compound & symmetry & system & method & E$_{vac}$ − E$_{CBM}$ [eV] & experimental value \\
\hline
Ba4Si3Br2 & P21/c & (10-1) surface, ending in Ba over Ba and Br, from the bulk band edges & r²SCAN+rVV10 & 1.5 & - \\
(113) CuMg$_9$O$_{10}$ surface & C2/m, monoclinic & top layer CuMg$_9$O$_{10}$, then CuMg$_9$O$_{10}$, from the bulk band edges & DFT (r2SCAN) & 3.3 & - \\
altaite (PbTe) & - & (111) surface, top layer half a plane of Pb, then Te, from the bulk band edges & hybrid DFT (HSE06) & 3.2 & PbTe (Fm-3m): electron affinity 4.6 eV (photoemission) \\
(10$\bar{1}$) C$_{16}$H$_{16}$I$_2$O$_{14}$Zn$_2$ surface & C2, monoclinic & top layer O (out of HO), then O (out of HO), 2 H, C (out of COI), OI (out of COI), H (out of HO), H (out of HO) and CH, from the bulk band edges & r²SCAN+rVV10 & 3.5 & - \\
(011) SrTiO$_3$ surface & Imma, orthorhombic & top layer O, then Ti, from the bulk band edges & DFT (r2SCAN) & 5.2 & SrTiO3 (Pm-3m): electron affinity 3.9 eV \\
Bi3O2S3 & I4/mmm & (116) surface, ending in Bi2S over Bi, from the bulk band edges & r²SCAN+rVV10 & 4.0 & - \\